With r²SCANh, we obtain for orthorhombic ZnGeN2 (Pna21) a calculated least direct gap of 3.13 eV. As measured, it has a band gap of 3.2 eV (powder, diffuse reflectance at room temperature).
With OFR2, we obtain for NaCl-type sodium hydride a calculated least direct gap of 4.97 eV.
Calculations on SmScO3 (Pnma) (on the r2SCAN structure) with PBE0 (remark: 4f levels left out) yield a calculated least direct gap of 6.99 eV. In the lab, SmScO3 (Pnma) shows a band gap of 5.55 eV (film, ellipsometry).
Calculations on elpasolite cesium sodium bismuth chloride (geometry optimized at the r²SCAN+rVV10 level) with QSGW with the vertex yield a calculated least direct gap of 6.60 eV.
Calculations on CuCd(SeO3)2 (No. 14) (geometry optimized with r2SCAN) with CAM-B3LYP yield a calculated least direct gap of 7.22 eV.
With DD-r²SCANH with spin-orbit coupling, we obtain for stibnite (antimony sulfide) (geometry optimized at the r²SCAN+rVV10 level) a calculated least direct gap of 1.90 eV. In the lab, it shows a smallest direct gap of 1.72 eV (single crystal, direct, optical absorption).
With B3LYP, we obtain for Dy2S3 (Pnma) (on the r2SCAN structure) (remark: 4f levels left out) a calculated least direct gap of 2.01 eV. Experiment gives Dy2S3 (Pnma) a band gap of 1.77 eV (orthorhombic).
With G0W0 from r²SCAN, we obtain for K2NiF4-type Ba2ZrS4 (geometry optimized at the r²SCAN+rVV10 level) a calculated least direct gap of 2.02 eV.
With B3LYP, we obtain for Sr-122 (No. 139) a calculated least direct gap of 1.26 eV.
Calculations on tungsten oxytetrafluoride (No. 2) with SCAN yield a calculated least direct gap of 4.94 eV.
With HSE06 with spin-orbit coupling, we obtain for InF3 (R-3c) (on the r2SCAN structure) a calculated least direct gap of 6.47 eV. Experimentally, it has a band gap of 8.2 eV.
With DFT (r2SCAN), we obtain for zinc-blende boron antimonide a calculated least direct gap of 2.85 eV.
Calculations on CdI2-type manganese iodide (geometry from r2SCAN+U with rVV10 dispersion) with PBEsol-1/2 yield a calculated least direct gap of 2.24 eV. As measured, MnI2 (P-3m1) has a band gap of 4.4 eV (film, 1 layer, scanning tunnelling microscopy and spectroscopy).
Calculations on ottemannite tin sesquisulfide (No. 62) with HSE06, corrected for spin-orbit coupling yield a calculated least direct gap of 1.70 eV.
With HISS, we obtain for LiBaB9O15 (No. 167) (geometry optimized with r2SCAN) a calculated least direct gap of 8.33 eV.
With evGW0, we obtain for Li2SO4·H2O (P21) (on the r2SCAN structure) a calculated least direct gap of 10.20 eV.